Computed values

- trigonal NaCrTe₂ in P3̄m1, #164: r2SCANh energy gap at the r²SCANh level 0.94 eV, minimum direct gap minus fundamental gap from r2SCANh 0.69 eV
- tetragonal KMnOBr₂ in P4/mbm, #127: r2SCANh energy gap at the r²SCANh level 1.36 eV, minimum direct gap minus fundamental gap from r2SCANh 0.24 eV
- Mn2PbAs2 in P-3m1: r2SCANh energy gap at the r²SCANh level 1.02 eV, minimum direct gap minus fundamental gap from r2SCANh 0.55 eV
- rhombohedral CuCrS₂ in R3m, #160: r2SCANh energy gap at the r²SCANh level 1.44 eV, minimum direct gap minus fundamental gap from r2SCANh 0.55 eV; vs lab value: CuCrS2 (R3m): band gap = 0.83 eV (nanostructure, UV-vis-NIR absorption)
- monoclinic Li₄FeSb₂ in Cm, #8: r2SCANh energy gap at the r²SCANh level 0.99 eV, minimum direct gap minus fundamental gap from r2SCANh 0.32 eV
- monoclinic TlFeSe₂ in C2/m, #12: r2SCANh energy gap at the r²SCANh level 1.78 eV, minimum direct gap minus fundamental gap from r2SCANh 0.17 eV; vs lab value: band gap = 0.68 eV (electrical conductivity vs temperature)
- BaCrSe2 in Cmcm: r2SCANh energy gap at the r²SCANh level 2.12 eV, minimum direct gap minus fundamental gap from r2SCANh 0.01 eV
- monoclinic NiCr₂Se₃S in Cm, #8: r2SCANh energy gap at the r²SCANh level 1.09 eV, minimum direct gap minus fundamental gap from r2SCANh 0.00 eV
- TlCrGeS4 in Pm: r2SCANh energy gap at the r²SCANh level 1.12 eV, minimum direct gap minus fundamental gap from r2SCANh 0.70 eV
- NiCr2S4 in C2/m: r2SCANh energy gap at the r²SCANh level 1.35 eV, minimum direct gap minus fundamental gap from r2SCANh 0.15 eV
- Li3FeN2 in Ibam: r2SCANh energy gap at the r²SCANh level 2.90 eV, minimum direct gap minus fundamental gap from r2SCANh 0.11 eV
- delafossite AgFeO2 in R-3m: r2SCANh energy gap at the r²SCANh level 2.04 eV, minimum direct gap minus fundamental gap from r2SCANh 0.03 eV; vs lab value: optical gap = 1.82 eV (3-layer polytype, powder, diffuse reflectance)
- tetragonal Ca₂MnZnSb₂F₂ in P4̄m2, #115: r2SCANh energy gap at the r²SCANh level 1.39 eV, minimum direct gap minus fundamental gap from r2SCANh 0.59 eV
- monoclinic CrSeS in C2/m, #12: r2SCANh energy gap at the r²SCANh level 0.99 eV, minimum direct gap minus fundamental gap from r2SCANh 0.00 eV